DFT results

Ti6Bi2N (P-3m1) by DFT (r2SCAN) (remark: the magnetic order is undecided) => magnetization M 0.00 μ_B/atom
2H-CuFeO2 (P63/mmc) by DFT-PBE => magnetization M 0.00 μ_B/atom [observed: CuFeO2 (delafossite, rhombohedral, R-3m): saturation moment per atom = 1.25 μB (powder, in a saturating field, 8 K, pulsed-field magnetization)]
KMnP (P4/nmm) by DFT-PBE => magnetization M 0.00 μ_B/atom
LiFeSi2O6 (P21/c) by r2SCAN+U => magnetization M 0.00 μ_B/atom